{"formula": "InAl3P2As2", "sg": "No. 25", "case": "biaxially strained by +3% in the (010) plane, cell otherwise fixed", "xc": "GW (G0W0@PBE)", "calculated energy band gap [eV]": 1.72}
{"formula": "TaMo", "sg": "No. 65", "case": "biaxially strained by +2.25% in the (100) plane", "xc": "LDA", "calculated energy band gap [eV]": 0.00}
{"formula": "Zn4SSe2Te", "sg": "I-4", "case": "+2.25% uniaxial strain along [100]", "xc": "HSE06@PBE", "calculated energy band gap [eV]": 2.00}
{"formula": "PtSb2", "sg": "No. 205", "case": "in the AuSb2 lattice", "lab value": "unstrained PtSb2 (Pa-3): band gap 0.11 eV (single crystal, thermal gap, resistivity)", "xc": "PBE", "calculated energy band gap [eV]": 0.00}
{"formula": "tetragonal SrTiO3", "lab value": "band gap 3.22 eV (perovskite, single crystal, 8 K, photoluminescence)", "xc": "revPBE", "calculated energy band gap [eV]": 1.93}
{"formula": "NbV2WSi8", "sg": "Pmmm", "case": "at 8 GPa", "xc": "PBE", "calculated energy band gap [eV]": 0.00}
{"formula": "alpha-MoTe2", "case": "biaxially strained by +4.5% in the (0001) plane", "lab value": "unstrained MoTe2 (P63/mmc): band gap 1.0 eV (single crystal, resistivity versus temperature)", "xc": "HSE06@PBE", "calculated energy band gap [eV]": 0.71}
{"formula": "WTeSe6", "sg": "No. 148", "xc": "PBE", "calculated energy band gap [eV]": 0.00}